Computed values

- CoNi4La2Si3 (space group P-4m2), +1.8% [100]/[001] shear strain: r²SCAN average nearest-neighbor distance 2.500 Å, min. Co–1NN distance 2.360 Å, longest Co bond length in the first coordination shell 2.381 Å
- HfCa3Sr3O8 (space group C2/m), under uniaxial strain of +2% in the [001] direction, other dimensions fixed: HSE06 average nearest-neighbor distance 2.296 Å, min. Hf–1NN distance 2.094 Å, longest Hf bond length in the first coordination shell 2.130 Å
- Fe2ZrB4 (space group Immm), lattice fixed to that of TaFe2B4: GGA-PBEsol average nearest-neighbor distance 1.910 Å, average of the 12 shortest interatomic distances from the Zr site 2.412 Å
- SiS2 (space group P21/c), on the lattice of GeS2: r2SCAN+rVV10 average nearest-neighbor distance 2.141 Å, average of the 4 shortest interatomic distances from the Si site 2.147 Å
- RuBiO3 (space group Pm-3m), on the lattice of CrBiO3: r²SCAN average nearest-neighbor distance 2.086 Å, average of the 6 shortest interatomic distances from the Ru site 1.926 Å
- Tl3RbCs2I6 (space group C2/m), -3.6% equibiaxial strain in (001), other strain components zero: HSE06 average nearest-neighbor distance 3.546 Å, min. Cs–1NN distance 3.742 Å, longest Cs bond length in the first coordination shell 3.753 Å
- LaBaS2F (space group P4/nmm), lattice fixed to that of BaLaSe2F: HSE06 average nearest-neighbor distance 2.747 Å, average distance from the S site to its first coordination shell 3.035 Å
- TiRu2HfN2 (space group Pm), lattice fixed to that of HfZr2TiN2: r²SCAN average nearest-neighbor distance 2.089 Å, average of the 3 shortest interatomic distances from the Ru site 2.194 Å
- Zn3InBiSe6 (space group R3), on the lattice of Zn3TlInSe6: r²SCAN average nearest-neighbor distance 2.490 Å, average of the 4 shortest interatomic distances from the Bi site 2.809 Å
- manganese diselenide (space group P-3m1), ++− spin pattern: rev-vdW-DF2 average nearest-neighbor distance 2.459 Å
- CdPt2Al (space group P4/mmm), on the lattice of MgPt2Al: r²SCAN average nearest-neighbor distance 2.637 Å, average of the 12 shortest interatomic distances from the Cd site 2.889 Å
- Hf3Si2 (space group P4/mbm): GGA-PBEsol average nearest-neighbor distance 2.606 Å, a-axis length 6.971 Å, cell length c 3.616 Å, average distance from the Hf site to its first coordination shell 2.750 Å; vs measured: a = 6.988, c = 3.675 Å (X-ray diffraction)